Calculated properties

Calculations on C5H10CdN4O4S2 (space group P212121) (under an applied pressure of 6 GPa) with HSE06+D3(BJ) yield a V/N of 9.1 Å³/atom.
Calculations on NbRh3 (space group P63/mmc) with DFT-PBEsol yield a V/N of 14.2 Å³/atom. Measurements on NbRh3 (Pm-3m) find a volume of 14.34 Å³/atom (diffraction).